DFT-HSE06 predicts that H6SiC3ONF5 (space group Pnma) has a calculated least direct gap of 7.75 eV.
RPBE against the same mixture relaxed again gives K<sub>5</sub>Te<sub>3</sub> (space group I4/m) (compare: mixture) an energy in RPBE above the mixture of its competing phases of 37 meV per atom.
diffusion Monte Carlo on cohesion (with LDA's fixed nodes) gives Al5O3N3 (space group Pmm2) a cohesive energy by diffusion Monte Carlo of 5.99 eV per atom.
revTPSS gives La2Rh3Ga (space group R-3m) a magnetic moment of 0.00 μB per atom.
DFT-r2SCAN gives CaLuMn<sub>4</sub>Si<sub>4</sub> (space group P4/mmm) a formation energy of -0.53 eV per atom.
r2SCAN+U gives Mg<sub>30</sub>NbO<sub>32</sub>V (space group P4/mmm) a shear modulus of 128 GPa and a Young's modulus of 305 GPa.
PBEsol+DMFT at 600 K with a fixed double counting predicts that β-BFe (space group Pnma) has a magnetic ions' share of the states at the poorer edge of the gap by DMFT, taken as 0 if there is no gap or a wide band sets it of 0.00 % and a mean lasting moment of the Fe atoms by DMFT of 0.94 μB.
DFT-r2SCAN gives ZrNiSb (space group Pnma) a formation energy of -0.69 eV per atom.
DFT-r2SCAN predicts that Sc3NiAs2 (space group Pnma) has a magnetic moment of 0.00 μB per atom.
r2SCAN+rVV10 gives SrTe<sub>4</sub>Y<sub>2</sub> (space group P2/m) a magnetic moment of 0.00 μB per atom.
DFT-HSE06 predicts that chalcopyrite NaPN2 (space group I-42d) has a calculated band gap of 6.17 eV.
DFT-r2SCAN gives the (120) surface plane of AgAuCdLa<sub>2</sub> (space group Cmmm) a work function of 3.38 eV.
r2SCAN+rVV10 gives Be<sub>2</sub>SeTe (space group P-4m2) a volume of 19.7 Å³ per atom.
r2SCAN+rVV10 predicts that O<sub>6</sub>Ta<sub>2</sub>V (space group P4<sub>2</sub>/mnm) has a calculated least direct gap of 0.51 eV.
DFT-r2SCAN predicts that the (110) surface plane of HgMgP<sub>4</sub>Sn<sub>2</sub> (space group I-4) has a surface energy of 0.70 J/m².
r2SCAN+rVV10 predicts that the (110) surface plane of orthorhombic S<sub>2</sub>Si has an ionization energy of 6.48 eV.
DFT-r2SCAN gives the (10-13) surface of CaAuSb (space group P63mc) a surface energy of 0.73 J/m².
DFT-r2SCAN predicts that GeO<sub>4</sub>Sn (space group P2/c) has a shear modulus of 112 GPa and a Young's modulus of 290 GPa.
DFT-r2SCAN gives SrGe6N8 (space group Imm2) a formation energy of -0.33 eV per atom.
r2SCAN+rVV10 predicts that Bi<sub>2</sub>OSr<sub>4</sub> (space group I4mm) has a formation energy of -1.74 eV per atom.
r2SCAN+rVV10 gives As<sub>2</sub>O<sub>16</sub>Rb<sub>4</sub>U<sub>3</sub> (space group P2<sub>1</sub>/m) a shear modulus of 27 GPa and a Young's modulus of 66 GPa.
DFT-HSE06 gives Al<sub>2</sub>MgN<sub>4</sub>Sn (space group I-42m) a calculated least direct gap of 3.38 eV.
DFT-HSE06 gives Mg2BN2Br (space group C2/c) a calculated band gap of 4.61 eV.
DFT-r2SCAN predicts that La2Os (space group Pnma) has a formation energy of -0.19 eV per atom.
r2SCAN+rVV10 predicts that eulytine (Bi<sub>4</sub>O<sub>12</sub>Si<sub>3</sub>) has a volume of 14.1 Å³ per atom. In the lab, it shows a volume of 14.28 Å³/atom (diffraction).
DFT-r2SCAN predicts that AgLi<sub>2</sub>P (space group P6<sub>3</sub>/mmc) has a shear modulus of 30 GPa and a Young's modulus of 75 GPa.
DFT-r2SCAN gives the (101) surface plane of AsNdOZn (space group P4/nmm) a surface energy of 0.92 J/m².
r2SCAN+rVV10 predicts that N<sub>2</sub>OSi<sub>2</sub> (space group Cmc2<sub>1</sub>) has a volume of 11.8 Å³ per atom. When it is measured, the volume is 11.82 Å³/atom (diffraction).
AFQMC on the volume (with the RPA's size correction and r2SCAN's curve) gives Al<sub>2</sub>CNOSc (space group R3m) a volume by AFQMC of 11.21 Å³ per atom and a bulk modulus by AFQMC of 190.9 GPa.
r2SCAN+rVV10 predicts that CuZnTe2 (space group I-42d) has a density of 6.09 g/cm³, an energy above competing phases of 51 meV/atom, a cohesive energy of 2.96 eV/atom and a states at Fermi level of 0.63 per eV per atom.
r2SCAN+rVV10 predicts that AsPSnZn (space group Cc) has a volume of 23.6 Å³ per atom.
DFT-r2SCAN gives the (112) surface plane of AlFe<sub>5</sub>Mn<sub>2</sub> (space group I4/mmm) a surface energy of 2.34 J/m².